r²SCAN-L predicts that MnP-type iridium monosilicide has a net magnetic moment μ of 0.00 μB/atom. r²SCANh gives GdAl2 (Fd-3m) a net magnetic moment μ of 2.47 μB/atom. In experiments on GdAl2 (Fd-3m), the saturation moment per atom is 2.37 μB (MgCu2 type, single crystal, 4.2 K, induction magnetometry). r²SCAN0 predicts that orthorhombic cobalt monophosphide (remark: in its own antiferromagnetic order) has a net magnetic moment μ of 0.00 μB/atom. AM05 predicts that CePt (Cmcm) has a net magnetic moment μ of 0.20 μB/atom. r²SCANh gives D03 triiron silicide a net magnetic moment μ of 1.79 μB/atom. Measurements on it find a saturation moment per atom of 1.21 μB (D0_3 (AlFe3 type), 6.5 K). AM05 gives AuCu3-type TmPt₃ (remark: 4f moments left out) a net magnetic moment μ of 0.00 μB/atom. LAK gives Ir3Ge7-type molybdenum antimonide a net magnetic moment μ of 0.19 μB/atom. HSEsol predicts that EuVO4 (I41/amd) has a net magnetic moment μ of 1.00 μB/atom. revTPSS predicts that CeNiC₂ (Amm2) (remark: in its own antiferromagnetic order) has a net magnetic moment μ of 0.00 μB/atom. B3LYP predicts that YCo₃B₂ (P6/mmm) (remark: in its own antiferromagnetic order) has a net magnetic moment μ of 0.00 μB/atom. B3LYP gives kamiokite (Fe₂Mo₃O₈) (remark: in its own antiferromagnetic order) a net magnetic moment μ of 0.00 μB/atom. r²SCANh gives D022 vanadium trialuminide a net magnetic moment μ of 0.00 μB/atom. revPBE predicts that hematite (iron sesquioxide) (remark: in its own antiferromagnetic order) has a net magnetic moment μ of 0.00 μB/atom. In the lab, Fe2O3 (R-3c) shows a saturation moment per atom of 0.002 μB (α (hematite), in a saturating field, along perpendicular to [111], weak ferromagnetic moment of canted antiferromagnet). BEEF-vdW gives pyrite-type nickel diselenide a net magnetic moment μ of 0.00 μB/atom. LAK predicts that cubanite (CuFe₂S₃) (remark: in its own antiferromagnetic order) has a net magnetic moment μ of 0.00 μB/atom. rVV10 predicts that trirutile nickel tantalate (remark: in its own antiferromagnetic order) has a net magnetic moment μ of 0.00 μB/atom. PBE+D3 predicts that BaEu₂ZnO₅ (Pnma) has a net magnetic moment μ of 1.33 μB/atom. rev-vdW-DF2 predicts that C15 HfZn2 (Fd-3m) has a net magnetic moment μ of 0.21 μB/atom. r²SCAN+D3 predicts that gadolinium cuprate (I4/mmm) (remark: in its own antiferromagnetic order) has a net magnetic moment μ of 0.00 μB/atom. r²SCAN0 predicts that EuB6 (Pm-3m) has a net magnetic moment μ of 1.00 μB/atom. As measured, it has a saturation moment per atom of 1 μB (cubic hexaboride). r2SCAN predicts that YGa (Cmcm) has a net magnetic moment μ of 0.13 μB/atom. optB86b-vdW gives yttrium nickel borocarbide (I4/mmm) a net magnetic moment μ of 0.00 μB/atom. PBE0 gives Mn2ZnAs2 (P-3m1) (remark: in its own antiferromagnetic order) a net magnetic moment μ of 0.00 μB/atom. r²SCAN+rVV10 predicts that URu₂Si₂ (I4/mmm) has a net magnetic moment μ of 0.46 μB/atom.